Simulation summary

compound  space group  case  theory  remark  conduction band minimum below the vacuum level [eV]  observed
Ga₂AlAs₃  Imm2  (010) surface, 6.0 Å thin film  PBEsol  -  5.1  -
Al₂NP  P3m1  (11-20) surface, 3.5 Å thin film  PBE  -  3.1  -
thortveitite-type indium germanate  -  (110) surface, 16.0 Å thin film  HSE06  -  5.5  -
GaAlN2  P3m1  (11-20) surface, 9.4 Å film  SCAN  -  3.4  -
tiemannite (mercury selenide)  -  (110) surface, 6.6 Å thin film  WC  -  4.3  -
ordered Ga₀.₅Al₀.₅P  R3m  (11-20) surface, 3.9 Å thin film  HSE06@PBE  -  3.5  -
Cd₂SiO₄ (cadmium orthosilicate)  Pbam  (010) surface, 14.6 Å thin film  HSE06+D4  -  4.1  -
InN (indium nitride)  -  (11-20) surface, 7.2 Å thin film  PBEsol+D3  -  4.7  InN (P63mc): electron affinity 5.8 eV
ordered Hf₀.₅Ti₀.₅O₂  Pmma  (100) surface, 5.8 Å thin film  r2SCAN  -  4.1  -
HfTe2  Fd-3m  (001) surface, 8.4 Å film  PBEsol  -  5.0  -
Ga2TeSe  P-3m1  sheet, 1 layer  MS2  doubtful  4.0  -
InAlPAs  R3m  (11-20) surface, 6.2 Å film  HSE06@PBE  -  4.5  -
Mg2H2O3  P-3m1  sheet, 2 layers  revTPSS  -  0.8  -
AgCuS (silver copper sulfide)  Cmcm  (010) surface, 13.4 Å thin film  vdW-DF-cx  -  4.6  -
CdI2-type tin diselenide  -  2D form, 2 ML  PBE+D3  -  5.5  SnSe2 (P-3m1): electron affinity 5.18 eV (n-type)
VF₄ (vanadium tetrafluoride)  -  Sb at the vanadium position (Sb_{V}) in a sheet, substitution level 1/4  r2SCAN  -  6.7  -
ordered HfSe₁.₅S₀.₅  -  2D form  vdW-DF-cx  -  5.1  -
rock-salt yttrium nitride  Fm-3m  (110) surface, 3.5 Å thin film  LDA  -  2.2  -
tetragonal tin monoxide  -  2D form, 5 ML  PBE+D3(BJ)  -  4.0  SnO (P4/nmm): electron affinity 3.8 eV (printed film about 4 nm thick, UPS)
InGaAlAs₃  Cm  (010) surface, 8.2 Å thin film  revPBE  -  3.7  -
AgInSe₂ (silver indium selenide)  P4/nmm  (100) surface, 7.9 Å thin film  PBE+D3(BJ)  -  4.5  -
α-copper indium diselenide  -  (110) surface, 6.1 Å thin film  PBE+D3  -  4.4  CuInSe2 (chalcopyrite, I-42d): electron affinity 4.58 eV (300 K)
4H-germanium  P6₃/mmc  (10-10) surface, film thickness: 6.9 Å, termination: H  HSE06  -  3.2  -
hexagonal lanthanum oxysulfide  -  (11-20) surface, 6.1 Å thin film  PBE0@PBE  -  1.0  -
MgAl2H8  P-3m1  sheet, 2 layers  r2SCAN  -  2.9  -
InB₂N₃  R-3c  2D form, 3 ML  PBE+D2  -  3.3  -
YBiO2Cl2  -  sheet  PBEsol  -  3.2  -
orthorhombic germanium selenide  -  2D form, 1 layer thick  LDA  -  3.6  GeSe (Pnma): electron affinity 4.27 eV (ionisation energy less the band gap)
TiSiC₂  P6₃mc  (11-20) surface, 6.3 Å thin film  PBEsol  -  3.5  -
ordered Sb₂Se₀.₅Te₂.₅  C2/m  (010) surface, 8.5 Å thin film  revPBE  -  3.7  -
pyrite-type zinc diselenide  -  (110) surface, 4.5 Å thin film  HSE06@PBE  -  4.0  -
InP (indium phosphide)  -  (110) surface, 12.5 Å thin film  PBE+D3(BJ)  -  3.9  electron affinity 4.38 eV (single crystal, (110) face, photoelectric threshold minus gap)